formula  space group  case  method  remark  result  experiment
Cs2ZrF6  P-3m1  -  LDA+U  -  theoretical band-gap energy 6.92 eV  -
OsNbP  No. 216  -  PBEsol  -  cell volume per atom 16.6 A^3/atom  -
Al2Ga2N3P  No. 35  -  M11-L  -  theoretical direct gap Eg,dir 0.922 eV  -
Al2GaIn2Sb5  No. 160  under an applied pressure of 1 GPa  HSE06  -  theoretical band-gap energy 0.61 eV  -
SnGe4Se4Te  No. 160  +1.5% equibiaxial strain in (0001)  HSE06  -  theoretical band-gap energy 0.65 eV  -
SnZrScC  No. 164  -  vdW-DF-cx  -  cell volume per atom 17.9 A^3/atom  -
Cr3Si-type Nb3Sb  -  -1.2% equibiaxial strain in (110)  PBEsol  -  cell volume per atom 17.7 A^3/atom  unstrained Nb3Sb (Pm-3n): volume 18.19 Å³/atom (diffraction)
Rb2H2SSe  No. 6  -  RPA@r2SCAN  -  formation enthalpy -0.90 eV per atom  -
B4AlN2As3  No. 160  -  PET-OMAD-S (machine-learned potential)  -  formation enthalpy -0.23 eV per atom  -
RhBaAsO6  No. 149  -  SOGGA  without LO-TO splitting  highest phonon wavenumber at q = 0 (without LO–TO splitting) 682 cm^-1  -
Sr2ZnMoO6  I4/m  -  PBEsol  -  cell volume per atom 12.2 A^3/atom  volume 12.46 Å³/atom (diffraction)
GaB3N4  P-43m  -  PBEsol  -  birefringence n∥ − n⊥ relative to the optic axis 0.000  -
CsLiZnTe2  P3m1  -  optB86b-vdW  -  electron effective mass 0.13 m_e  -
GaSiO3  No. 162  [0001]–[11-20] shear strain: +0.75%  MACE-MPA-0+D3(BJ) (machine-learned potential)  -  strain energy 0.066 meV/atom; shear stress 0.243 GPa  -
B3 BeSe  -  [001]–[110] shear strain: +4.5%  r2SCAN+rVV10  -  strain energy 7.648 meV/atom; shear stress 3.182 GPa  -
In2GaZnAu4Ba2  No. 21  +2% biaxial strain parallel to (001), zero out-of-plane strain  PBEsol  without LO-TO splitting  highest phonon wavenumber at q = 0 (without LO–TO splitting) 144 cm^-1  -